Calculations on Ag (space group Fm-3m) with DFT-r2SCAN yield an electronic density of states near the Fermi level (within about 0.4 eV) of 0.289 states/eV per atom. Calculations on the (11-20) surface plane of InGa3Sb4 (indium gallium antimonide) (space group R3m) (film 6.7 angstroms in thickness) with DFT-PBE yield a calculated band-gap energy of 0.15 eV. In experiments on bulk Ga0.75In0.25Sb (alloy, F-43m), the band gap is 0.5 eV (polycrystal, 300 K, electrical and optical). Calculations on 3R-molybdenum(IV) selenide (space group R3m) with DFT (LDA) yield a calculated band-gap energy of 0.69 eV. In experiments on MoSe2 (R3m), the optical gap is 1.54 eV (nanostructure, 1 layer, photoluminescence). Calculations on intermetallic TaIn3 (space group Fm-3m) with DFT-PBE yield a V/N of 23.0 Å³/atom. Calculations on GaAl2P3 (gallium aluminum phosphide) (space group Imm2) with DFT-PBE yield a V/N of 20.9 Å³/atom. With PBE+D3(BJ), we obtain for K5Sr2As3 (potassium strontium arsenide) (space group I4/mmm) a ΔE_f of -0.71 eV/atom. With SevenNet-l3i5 (machine-learned potential), we obtain for intermetallic Fe2Co3Ni3 (space group P4mm) an elastic stiffness constant C44 of 118.5 GPa. With DFT-PBE, we obtain for HfSnO4 (space group I41/amd) (remark: doubtful: it includes the strain energy of another functional's geometry) a ΔE_f of -2.31 eV/atom.